DFT results

LiScP2S6 (P-31c)
functional: hybrid DFT (HSE06)
calculated least direct gap: 3.18 eV
calculated band gap with spin-orbit coupling: 3.05 eV

C<sub>10</sub>H<sub>12</sub>N<sub>6</sub>O<sub>4</sub>S<sub>2</sub> (P-1)
functional: hybrid DFT (HSE06)
calculated least direct gap: 4.44 eV
calculated band gap with spin-orbit coupling: 4.43 eV

FeSnSbO<sub>6</sub> (P-31c)
functional: hybrid DFT (HSE06)
calculated least direct gap: 3.51 eV
calculated band gap with spin-orbit coupling: 3.50 eV

lithium iridium hydride (Li<sub>3</sub>IrH<sub>4</sub>) (Cmcm)
functional: hybrid DFT (HSE06)
calculated least direct gap: 0.71 eV
calculated band gap with spin-orbit coupling: 0.49 eV
calculated least direct gap with spin-orbit coupling: 0.56 eV

rubidium silver lanthanum bromide (RbAgLa<sub>2</sub>Br<sub>8</sub>) (P2/m)
functional: hybrid DFT (HSE06)
calculated least direct gap: 3.82 eV
calculated band gap with spin-orbit coupling: 3.79 eV

Cu<sub>4</sub>I<sub>2</sub>BrCl (I-42m)
functional: hybrid DFT (HSE06)
calculated least direct gap: 2.33 eV
calculated band gap with spin-orbit coupling: 2.18 eV
calculated least direct gap with spin-orbit coupling: 2.18 eV

thallium silver neptunium sulfide (Tl<sub>2</sub>Ag<sub>2</sub>NpS<sub>4</sub>) (C2/m)
functional: hybrid DFT (HSE06)
calculated least direct gap: 2.05 eV

RaMn<sub>2</sub>O(PO<sub>4</sub>)<sub>2</sub> (C2)
functional: hybrid DFT (HSE06)
calculated least direct gap: 3.42 eV
calculated band gap with spin-orbit coupling: 3.37 eV

EuP6N12H4 (Fmm2)
functional: DFT (r2SCAN)
calculated least direct gap: 0.99 eV

C<sub>8</sub>H<sub>6</sub>BCl<sub>2</sub>N (P-1)
functional: r²SCAN+rVV10
calculated least direct gap: 3.07 eV

beta-K2SO4-type rubidium molybdate
functional: hybrid DFT (HSE06)
calculated least direct gap: 6.15 eV
calculated band gap with spin-orbit coupling: 6.15 eV

Ni<sub>2</sub>GaO<sub>2</sub>(BO<sub>3</sub>) (Pbam)
functional: hybrid DFT (HSE06)
calculated least direct gap: 4.83 eV

barium manganese platinum oxide (Ba<sub>3</sub>Mn<sub>2</sub>PtO<sub>9</sub>) (R-3m)
functional: hybrid DFT (HSE06)
calculated least direct gap: 3.18 eV
calculated band gap with spin-orbit coupling: 3.01 eV

cadmium plutonium oxide (Cd<sub>3</sub>PuO<sub>6</sub>) (R-3)
functional: hybrid DFT (HSE06)
calculated least direct gap: 2.52 eV

AgMnAsS<sub>3</sub> (P4<sub>3</sub>22)
functional: hybrid DFT (HSE06)
calculated least direct gap: 2.06 eV

KTl2AsCl6 (R-3)
functional: hybrid DFT (HSE06)
calculated least direct gap: 4.43 eV
calculated band gap with spin-orbit coupling: 4.11 eV
calculated least direct gap with spin-orbit coupling: 4.33 eV

C<sub>3</sub>H<sub>6</sub>N<sub>10</sub>O (P2<sub>1</sub>/c)
functional: r²SCAN+rVV10
calculated least direct gap: 1.28 eV

C13H15Cl4NO4 (P21)
functional: r²SCAN+rVV10
calculated least direct gap: 3.74 eV

rubidium thallium niobium bromide (RbTlNbBr<sub>6</sub>) (C2/c)
functional: hybrid DFT (HSE06)
calculated least direct gap: 1.45 eV

Mg6SnO8 (Fm-3m)
functional: hybrid DFT (HSE06)
calculated least direct gap: 5.57 eV
calculated band gap with spin-orbit coupling: 5.57 eV
calculated least direct gap with spin-orbit coupling: 5.57 eV

barium calcium technetium oxide (Ba<sub>3</sub>CaTc<sub>2</sub>O<sub>9</sub>) (P-3m1)
functional: hybrid DFT (HSE06)
calculated least direct gap: 1.40 eV

V2O3 (P-1)
functional: hybrid DFT (HSE06)
calculated least direct gap: 2.66 eV
experiment: V2O3 (C2/c): band gap 0.6 eV (at an unstated temperature)

Rb2PaU2Se6 (C2/m)
functional: hybrid DFT (HSE06)
calculated least direct gap: 0.99 eV

C<sub>6</sub>H<sub>10</sub>O<sub>5</sub> (C2)
functional: hybrid DFT (HSE06)
calculated least direct gap: 5.99 eV
calculated band gap with spin-orbit coupling: 5.99 eV

C<sub>11</sub>H<sub>9</sub>BrN<sub>2</sub>O<sub>2</sub> (P-1)
functional: hybrid DFT (HSE06)
calculated least direct gap: 3.91 eV
calculated band gap with spin-orbit coupling: 3.91 eV

praseodymium yttrium sulfide (PrY<sub>3</sub>S<sub>6</sub>) (P2<sub>1</sub>/m)
functional: hybrid DFT (HSE06)
remark: 4f levels left out
calculated least direct gap: 1.85 eV

yttrium ruthenium oxide (Y<sub>6</sub>RuO<sub>12</sub>) (R-3)
functional: GW (G0W0 from HSE06)
calculated least direct gap: 1.72 eV
distance between the two spins' valence tops: 0.29 eV
distance between the two spins' conduction bottoms: 0.72 eV
quasiparticle weight at valence top: 0.74
quasiparticle weight at conduction bottom: 0.74

CaBr<sub>2</sub>·H<sub>2</sub>O (Pnma)
functional: hybrid DFT (HSE06)
calculated least direct gap: 5.58 eV
calculated band gap with spin-orbit coupling: 5.45 eV
calculated least direct gap with spin-orbit coupling: 5.45 eV

AgC<sub>2</sub>N<sub>2</sub>H<sub>4</sub>S (P-1)
functional: hybrid DFT (HSE06)
calculated least direct gap: 4.42 eV
calculated band gap with spin-orbit coupling: 4.31 eV

lithium silver bismuth sulfide (LiAgBi<sub>2</sub>S<sub>4</sub>) (P2/m)
functional: DFT (r2SCAN)
calculated least direct gap: 1.67 eV
calculated band gap with spin-orbit coupling: 0.41 eV

LiMg4V3O12 (I-42d)
functional: hybrid DFT (HSE06)
calculated least direct gap: 4.98 eV
calculated band gap with spin-orbit coupling: 4.93 eV

NH<sub>4</sub>OCN (P4/nmm)
functional: hybrid DFT (HSE06)
calculated least direct gap: 6.40 eV
calculated band gap with spin-orbit coupling: 6.25 eV